{"compound": "Fe2P", "space_group": "I4/mcm", "expt.": "Fe2P (hexagonal Fe2P type, P-62m): saturation moment per atom = 0.9567 μB (magnetisation)", "method": "r2SCAN meta-GGA", "total magnetic moment per atom [μB/atom]": 1.07}
{"compound": "CoI3", "space_group": "C2/m", "method": "PBEsol+DMFT", "maximum dynamically screened moment of a d shell in the paramagnetic state [μ_B]": 0.020, "largest instantaneous d-electron local moment [μ_B]": 1.292}
{"compound": "Nb4VCu5", "space_group": "P4/mmm", "method": "DFT (PBEsol)", "density of states N(E) averaged over approximately E_F ± 0.2 eV [states/eV per atom]": 0.911}
{"compound": "Fe₃MnN₄", "space_group": "P-43m, cubic", "method": "MVS", "remark": "doubtful", "optical reflectivity at a wavelength of 589 nm [%]": 66.45, "refractive index at 589 nm": 2.643, "extinction coefficient κ (λ = 589 nm)": 4.271, "refractive index at 193 nm": 1.282, "extinction coefficient κ (λ = 193 nm)": 1.629}
{"compound": "CdPbF₄", "space_group": "C2/m, monoclinic", "system": "lattice parameters set to PbCuF₄ values", "method": "SevenNet-0 (machine-learned potential)", "bulk modulus B_0 [GPa]": 48}
{"compound": "Bi₂SbS₂", "space_group": "C2/m, monoclinic", "system": "ε_biax = +3% in the (001) plane", "method": "CHGNet 0.3.0 (machine-learned potential)", "remark": "doubtful: it relaxed to a cell whose proportions differ from the given one's by over 8%", "elastic strain energy [meV atom⁻¹]": 0.869, "average in-plane stress (tensile positive) [GPa]": 0.118}
{"compound": "SnPt₂Si₂", "space_group": "P6₃/mmc, hexagonal", "method": "MACE-MPA-0 (machine-learned potential)", "lowest zone-centre optic mode frequency (negative when imaginary) [cm⁻¹]": 44.32}
{"compound": "Hg₂Mg₄STe₅", "space_group": "P3m1, trigonal", "method": "DFT (PBEsol)", "atomic volume [Å^3/atom]": 25.1}
{"compound": "SnO₂", "space_group": "I4/m, tetragonal", "system": "+1.12% shear deformation between [100] and [001]", "method": "MACE-MPA-0 (machine-learned potential)", "elastic strain energy [meV atom⁻¹]": 0.307, "shearing stress (τ) [GPa]": 0.562}
{"compound": "ordered Pb₂SnSe₂.₅Te₀.₅", "space_group": "P3m1, trigonal", "system": "external pressure of 6 GPa", "method": "HSE06 hybrid DFT", "computed band gap E_g [eV]": 0.16}
{"compound": "LaPtGaN", "space_group": "P4/nmm", "method": "PET-OMat-S (machine-learned potential)", "bulk modulus B_0 [GPa]": 120}
{"compound": "AsSeCl", "space_group": "P2₁/m, monoclinic", "method": "vdW-DF2", "effective mass of electrons [m₀]": 0.32}